Formula; Symmetry; Method; Result; lab value
β-TiCl3; P63/mcm; r²SCAN+U+rVV10 shifted to the HSE06 gap; "n(E ⊥ c) at 589 nm 1.94; refractive index nc at 589 nm 2.18"; TiCl3 (P63/mcm): refractive index = 1.85 (at 700 nm, optical interference during film growth)
CsKP2Pt; Cmcm; r²SCAN+rVV10 shifted to the HSE06 gap; "a-axis refractive index at 589 nm 2.84; index of refraction along b at a wavelength of 589 nm 3.42; refractive index nc at 589 nm 4.66"; -
Cr3NaS5; C2/m; r²SCAN shifted to the HSE06 gap; "principal refractive index at 589 nm (12° from a) 3.08; n at 589 nm along the indicatrix axis 22° from the crystallographic c axis 3.17; index of refraction along b at a wavelength of 589 nm 3.33"; -
BeTe; P-3m1; r²SCAN+rVV10 shifted to the HSE06 gap; "n(E ⊥ c) at 589 nm 2.75; refractive index nc at 589 nm 2.70"; BeTe (F-43m): refractive index = 2.65 (at 589 nm)
Cl6CsRb2Tl; R-3; r²SCAN+rVV10 shifted to the HSE06 gap; "n(E ⊥ c) at 589 nm 1.71; refractive index nc at 589 nm 1.70"; -
C3H8ON2; P21212; r²SCAN+rVV10 shifted to the HSE06 gap; "a-axis refractive index at 589 nm 1.57; index of refraction along b at a wavelength of 589 nm 1.58; refractive index nc at 589 nm 1.63"; -
F4FeNi; Pnc2; r²SCAN+U shifted to the HSE06 gap; "a-axis refractive index at 589 nm 1.58; index of refraction along b at a wavelength of 589 nm 1.56; refractive index nc at 589 nm 1.58"; -
KRbSe3Sn; P-1; r²SCAN+rVV10 shifted to the HSE06 gap; "principal refractive index at 589 nm (27° from a) 2.22; refractive index at 589 nm for light polarized at 35° to b 2.33; n at 589 nm along the indicatrix axis 48° from the crystallographic c axis 2.35"; -
alpha-AlBO4Pb; -; r²SCAN shifted to the HSE06 gap; "a-axis refractive index at 589 nm 1.95; index of refraction along b at a wavelength of 589 nm 2.08; refractive index nc at 589 nm 2.04"; -
Cl14CsV; C2; r²SCAN+rVV10 shifted to the HSE06 gap; "589 nm index of refraction with vibration direction approximately normal to (100) 0.87; index of refraction along b at a wavelength of 589 nm 1.83; n at 589 nm along the indicatrix axis 10° from the crystallographic c axis 2.29"; -
Y2TiTe4; C2/m; r²SCAN+rVV10 shifted to the HSE06 gap; "refractive index at 589 nm for light polarized at 43° to b 3.19; refractive index at 589 nm for light polarized at 48° to b 3.37; n at 589 nm along the indicatrix axis 19° from the crystallographic c axis 3.24"; -
TaSeO5; P1; r²SCAN shifted to the HSE06 gap; "n at 589 nm along the indicatrix axis 33° from the crystallographic c axis 1.85; principal refractive index at 589 nm (22° from a) 1.91; n at 589 nm along the indicatrix axis 63° from the crystallographic c axis 1.97"; -